First-principles data

orthorhombic nickel germanide (Pnma), (001) in-plane biaxial strain of -1%
functional: GGA-PBE
volume per atom: 13.6 Å3/atom
observed: unstrained NiGe (Pnma): volume = 13.40 Å³/atom (diffraction)